Simulation summary

With r²SCAN+D3, we obtain for (H2O2)(Cl2)2 (space group P21) a ΔH<sub>f</sub> of -0.34 eV per atom.

Calculations on Ti<sub>4</sub>C<sub>3</sub>S (space group P3m1) (spin polarisation off) with r2SCAN yield a ΔH<sub>f</sub> of -1.17 eV per atom.

With HSE06, we obtain for YZn3N3 (space group P63/mmc) a ΔH<sub>f</sub> of -0.52 eV per atom.

With r2SCAN, we obtain for CrCuSrS<sub>3</sub> (space group Cmcm) a ΔH<sub>f</sub> of -1.29 eV per atom.

Calculations on S<sub>2</sub>O<sub>2</sub>Cl<sub>6</sub> (space group P-1) with r²SCAN+D4 yield a ΔH<sub>f</sub> of -0.57 eV per atom.

Calculations on Mo<sub>2</sub>MgO<sub>4</sub> (space group Fd-3m) with r²SCAN+U+rVV10 yield a ΔH<sub>f</sub> of -2.26 eV per atom.

Calculations on ZrO2 (space group Pca21) with HSE06 yield a ΔH<sub>f</sub> of -3.58 eV per atom. When ZrO2 (baddeleyite, P21/c) is measured, the formation enthalpy is -1097.5 kJ/mol (298 K).

Calculations on ZnCdTe<sub>2</sub> (space group Pna2<sub>1</sub>) with r2SCAN yield a ΔH<sub>f</sub> of -0.56 eV per atom.

With r2SCAN, we obtain for Ir<sub>2</sub>LiP<sub>2</sub> (space group P3<sub>1</sub>21) a ΔH<sub>f</sub> of -0.64 eV per atom.

Calculations on GaPt<sub>3</sub> (space group I4/mmm) with r2SCAN yield a ΔH<sub>f</sub> of -0.34 eV per atom. Experimentally, GaPt3 (Pm-3m) has a formation enthalpy of -165 kJ/mol (powder, direct synthesis calorimetry at 1373 K).

Calculations on AlMg<sub>3</sub>AgS<sub>5</sub> (space group Cm) with HSE06 yield a ΔH<sub>f</sub> of -1.22 eV per atom.

With r²SCAN+rVV10, we obtain for ZrAsTe (space group P4/nmm) a ΔH<sub>f</sub> of -0.98 eV per atom.

With r²SCAN+U, we obtain for MoScNi<sub>2</sub>O<sub>6</sub> (space group P1) a ΔH<sub>f</sub> of -2.13 eV per atom.

With r2SCAN, we obtain for KCrTe2 (space group Fd-3m) a ΔH<sub>f</sub> of -0.75 eV per atom.

Calculations on CaBa<sub>2</sub>F<sub>6</sub> (space group Fm-3m) with HSE06 yield a ΔH<sub>f</sub> of -3.75 eV per atom.

With r²SCAN+rVV10, we obtain for SnK<sub>2</sub>SeS (space group Pnma) a ΔH<sub>f</sub> of -1.09 eV per atom.